Simulation summary

Formula & Space group & Case & expt. & Theory & Remark & Result \\
\hline
luzonite Ga$_3$AlAs$_4$ & P-43m, cubic & +2.4% biaxial strain in the (001) plane & - & r2SCAN & - & mean electron mass 0.06 electron masses \\
orthorhombic Ag$_3$Cu$_2$NiSn$_2$ & Pmm2, orthorhombic & -1.5% biaxial strain in the (010) plane, other dimensions held & - & PET-OMat-S (machine-learned potential) & - & energy relative to the unstrained cell 5.130 meV/atom; mean in-plane stress, positive in tension -3.410 GPa \\
trigonal LuF$_3$ & P-3m1, trigonal & at 4 GPa & LuF3 (Pnma) at ambient pressure: electronic permittivity 2.529 (along a, 295 K, polarized infrared reflectance), refractive index 1.525 (at 589 nm) & PBE+D3 & - & mean electronic relative permittivity 2.397; long-wavelength refractive index (mean over directions) 1.548; birefringence (extraordinary less ordinary index) 0.003 \\
monoclinic In$_4$Al$_2$P$_3$Sb$_3$ & Cm, monoclinic & on the lattice of In4Al2P3As3 & - & HSE06+D4 & - & theoretical smallest direct gap 1.057 eV \\
tetragonal Na$_3$SeS$_2$ & P4/mmm, tetragonal & - & - & PBE & - & density of states within about 0.2 eV of the Fermi level 0.313 states/eV per atom \\
hexagonal TaMoS$_4$ & P-6m2, hexagonal & +3% biaxial strain in the (0001) plane, other dimensions held & - & PBE+D3(BJ) & - & density of states within about 0.2 eV of the Fermi level 0.408 states/eV per atom; energy relative to the unstrained cell 25.54 meV/atom; mean in-plane stress, positive in tension 7.369 GPa \\
Ge$_2$SSe & - & two-dimensional (2D) nanosheet, +4% uniaxial strain along a shortest lattice vector, other dimensions held & - & rev-vdW-DF2 & - & theoretical smallest direct gap 1.240 eV \\
Ca4AsNbS8 & C2/m & - & - & PBE & - & shear modulus (Hill average) 24.12 GPa; Young's modulus (Hill average) 62.73 GPa \\
rutile SnO$_2$ & P4$_2$/mnm, tetragonal & - & - & MACE-MPA-0 (machine-learned potential) & - & energy relative to the Pa-3 structure -100.9 meV/atom \\
monoclinic AuAgSn$_3$ & C2, monoclinic & +2.4% shear strain between [001] and [010] & - & PBEsol & - & density of states within about 0.2 eV of the Fermi level 0.374 states/eV per atom; energy relative to the unstrained cell 0.683 meV/atom; shear stress 0.401 GPa \\
orthorhombic SiO$_2$ & Ima2, orthorhombic & -2.4% biaxial strain in the (001) plane & - & PET-MAD-S 1.6+D3(BJ) (machine-learned potential) & - & energy relative to the unstrained cell 7.357 meV/atom; mean in-plane stress, positive in tension -2.761 GPa \\
PbSi7C8 & Pm & - & - & HSE06@PBE & - & theoretical band gap 1.80 eV \\
monoclinic Ta$_2$NbW$_2$C$_5$ & C2/m, monoclinic & +1.5% uniaxial strain along [001] & - & PET-OMAD-S (machine-learned potential) & - & volume 10.7 Å³ per atom \\
yttrium tantalum selenide (YTaSe4) & P-4m2 & - & - & PBEsol & - & density 6.859 g/cm³; mean distance to the nearest neighbour 2.681 Å; lattice constant a 4.549 Å; lattice constant c 6.853 Å; mean distance from the Se site to its first shell of neighbours 2.977 Å \\
tetragonal YSmCuO$_4$ & I4mm, tetragonal & - & - & MACE-MPA-0 (machine-learned potential) & - & bulk modulus 146 GPa \\
monoclinic HfO$_2$ & C2/m, monoclinic & -1.6% biaxial strain in the (100) plane & unstrained HfO2 (P21/c): volume 11.53 Å³/atom (diffraction) & PBE & - & volume 14.4 Å³ per atom \\
tetragonal AlGaP$_2$ & P-4m2, tetragonal & - & - & PBEsol & doubtful & mean electron mass 0.35 electron masses \\
orthorhombic TiVO$_4$ & Pnc2, orthorhombic & -3.6% biaxial strain in the (100) plane & - & PBEsol & - & longest distance from V to its first shell of neighbours 1.932 Å; strain normal to the (100) plane 3.198 % \\
rhombohedral RhCo & R-3m, rhombohedral & at 3 GPa & - & LDA & doubtful & volume 11.6 Å³ per atom \\
tetragonal SnSi$_3$ & P-4m2, tetragonal & on the lattice of GeSi3 & - & MACE-MPA-0 (machine-learned potential) & - & elastic constant C44 24.22 GPa \\
SnSi3O8 & C2 & +1% biaxial strain in the (001) plane & - & PET-OMat-S (machine-learned potential) & - & volume 16.6 Å³ per atom \\
trigonal SnTaS$_2$Se$_2$ & P3m1, trigonal & - & - & PBE+D3(BJ) & - & density of states within about 0.2 eV of the Fermi level 0.466 states/eV per atom \\
tetragonal CuGaI$_4$ & I-4, tetragonal & +2.25% biaxial strain in the (001) plane & - & GLLB-SC & - & mean electron mass 0.84 electron masses \\
hexagonal NaGaSeTe & P-6m2, hexagonal & on the lattice of InGaSeTe & - & LDA & - & density of states within about 0.2 eV of the Fermi level 0.823 states/eV per atom \\
rhombohedral CrMn$_{22}$B$_3$C$_3$ & R3m, rhombohedral & - & - & PBE & - & energy of formation -0.15 eV per atom \\
K2HF & P4/mmm & +3% biaxial strain in the (110) plane & - & PBEsol & - & lattice constant a 3.869 Å; lattice constant c 5.570 Å; density 1.957 g/cm³; mean distance to the nearest neighbour 2.678 Å; shortest distance from H to its first shell of neighbours 2.678 Å; longest distance from H to its first shell of neighbours 2.792 Å \\
rhombohedral Ga$_5$AlAs$_6$ & R3, rhombohedral & +2.4% biaxial strain in the (0001) plane & - & r2SCAN & - & volume 23.7 Å³ per atom \\
In3Sc5N8 & P3m1 & on the lattice of In3Ga5N8 & - & HSE06 & - & theoretical smallest direct gap 2.340 eV \\
trigonal WMoSe$_2$Te$_2$ & P3m1, trigonal & +2.25% biaxial strain in the (0001) plane, other dimensions held & - & LDA & - & hole mass (harmonic mean over directions) 0.917 m_e \\
rhombohedral In$_3$GaO$_6$ & R3, rhombohedral & +3% shear strain between [11-20] and [0001] & - & CHGNet 0.3.0 (machine-learned potential) & - & energy relative to the unstrained cell 1.535 meV/atom; shear stress 1.328 GPa \\
tetragonal MnCoB$_2$ & I-4m2, tetragonal & - & - & PET-OMat-S (machine-learned potential) & - & volume 8.0 Å³ per atom \\
WMoN2 & P-6m2 & P-6m2 order with 62% unlike pairs & - & PBEsol & - & density of states within about 0.4 eV of the Fermi level 0.543 states/eV per atom \\